Calculated properties

1. cubic intermetallic CoZnAl [F-43m]: DFT-PBE average volume per atom 14.8 A^3/atom
2. orthorhombic ZnSiO3 [Pbcm]: DFT-PBEsol enthalpy of formation -2.28 eV per atom; vs expt.: ZnSiO3 (phase not stated): formation enthalpy = -1262 kJ/mol, or -2.616 eV/atom
3. monoclinic Cu2CoSnSe4 (copper cobalt tin selenide) [C2], +1% biaxial strain in the (001) plane: SevenNet-0 (machine-learned potential) total energy per atom referenced to zero strain 1.060 meV per atom, average of the two in-plane principal stresses (tension taken as positive) 0.734 GPa
4. monoclinic MoFeB8 (molybdenum iron boride) [C2/m], -2.25% uniaxial strain along [010]: revPBE near-Fermi-level density of states (DOS, window half-width ≈ 0.2 eV) 0.122 states/eV per atom
5. rhombohedral InGaAl2O6 (indium gallium aluminum oxide) [R3], -0.5% biaxial strain in the (0001) plane: MACE-MPA-0 (machine-learned potential) total energy per atom referenced to zero strain 0.695 meV per atom, average of the two in-plane principal stresses (tension taken as positive) -2.265 GPa
6. Cu3Au-type PdCu3: DFT (r2SCAN) wavenumber of the lowest-lying optical phonon at the Brillouin zone centre (negative if imaginary) 147.1 cm⁻¹
7. orthorhombic HfZrN (hafnium zirconium nitride) [Cmmm], +2% uniaxial strain along [010], other dimensions held: DFT-PBEsol near-Fermi-level density of states (DOS, window half-width ≈ 0.2 eV) 0.469 states/eV per atom, total energy per atom referenced to zero strain 6.597 meV per atom, uniaxial tensile stress (negative in compression) 6.671 GPa
8. tetragonal intermetallic Ni2InAl [P4/mmm]: DFT-PBE average volume per atom 14.0 A^3/atom
9. tetragonal intermetallic Fe4Co3Ni [P4/mmm], +2.25% shear strain between [100] and [001]: MEAM (force field) total energy per atom referenced to zero strain 2.662 meV per atom, τ 3.261 GPa
10. HfAlC2 [R-3m]: SevenNet-0 (machine-learned potential) enthalpy of formation -0.26 eV per atom
11. perovskite SrTaNO2 [I4/mcm]: DFT (r2SCAN) (remark: doubtful: it includes the strain energy of another functional's geometry) enthalpy of formation -2.66 eV per atom
12. rhombohedral ScInN2 (scandium indium nitride) [R-3m], -1.5% uniaxial strain along [0001]: DFT-PBEsol total energy per atom referenced to zero strain 2.659 meV per atom, uniaxial tensile stress (negative in compression) -4.738 GPa
13. MgZn2O3 [P3m1], P3m1 order with 17% unlike pairs: MACE-MPA-0 (machine-learned potential) energy difference ΔE with respect to the P3m1 arrangement having 33% dissimilar-atom pairs 1.920 meV per atom
14. AlB2-type YB2 [P6/mmm], +2.4% biaxial strain in the (0001) plane, other dimensions held: WC near-Fermi-level density of states (DOS, window half-width ≈ 0.2 eV) 0.322 states/eV per atom, ⟨v_F⟩ 6.001 10⁵ m/s
15. HfSnO4 [Cmmm], +2.4% uniaxial strain along [001]: DFT-PBEsol average volume per atom 12.4 A^3/atom
16. orthorhombic InGaAlP3 (indium gallium aluminum phosphide) [Imm2], +3% biaxial strain in the (001) plane: GFN1-xTB (tight binding) average volume per atom 23.7 A^3/atom
17. hexagonal intermetallic FeCo9 [P-6m2], at 6 GPa: DFT-PBE magnetic moment 1.63 Bohr magnetons per atom
18. trigonal SnO2 (tin oxide) [P3_221], on the lattice of TiO2: DFT-PBE calculated lowest direct bandgap 1.831 eV; vs expt.: unstrained SnO2 (rutile, P42/mnm): band gap = 3.5 eV
19. Au2InGaO4 [C2/m]: DFT-PBEsol average volume per atom 13.3 A^3/atom
20. IrCo2NiSi8 [C2/m]: DFT (r2SCAN) ρ 6.204 g/cm³, mean nearest-neighbor separation 2.304 Å, lattice parameter along the a axis 12.74 Å, b lattice parameter 3.805 Å, c lattice constant 6.643 Å, β angle of the conventional unit cell 99.53 deg
21. CdZnS2 [Pm], +1.5% biaxial strain in the (001) plane: HSE06@PBE calculated lowest direct bandgap 2.392 eV
22. Cd2Zn3SeTe4 [R3m], -2.4% uniaxial strain along [1-100]: Stillinger-Weber (force field) average volume per atom 29.0 A^3/atom
23. trigonal Mg3P2 (magnesium phosphide) [P-3m1]: DFT-PBEsol lattice parameter along the a axis 4.137 Å, c lattice constant 6.481 Å, ρ 2.332 g/cm³, mean nearest-neighbor separation 2.579 Å, smallest first-neighbour distance of phosphorus 2.518 Å, longest P bond length in the first coordination shell 2.822 Å; vs expt.: Mg3P2 (cubic, anti-Mn2O3 type, Ia-3): density = 2.06 g/cm³
24. rhombohedral Ga2TeSe [R3m], -1% biaxial strain in the (0001) plane: HSE06@PBE (remark: doubtful: the step to a band edge, which was taken from another method's bands, may not hold here) calculated band gap E_g 0.91 eV; vs expt.: GaTe0.5Se0.5 (alloy, monoclinic, C2/m): band gap = 1.8 eV (nanostructure, photoluminescence)